DFT results

At the DFT (LDA) level, the (110) surface of AlSb (F-43m) (10.8 Å film) shows an ionization energy of 5.0 eV. Experimentally, it has an ionisation energy of 5.22 eV ((110) face).
According to PBE+D3(BJ), HfTaSe2Te2 (No. 6) has a mean atomic volume of 24 Å^3/atom.
At the PBE+D3(BJ) level, In substituting for Hf in HfTe2 (P-3m1) (1 in 9) shows a substitution energy of 2.6 eV.
According to DFT-PBEsol, Si_Sb in Au5Sb (No. 155) (substitution level 1/4) (remark: doubtful) has a substitution energy of 0.1 eV.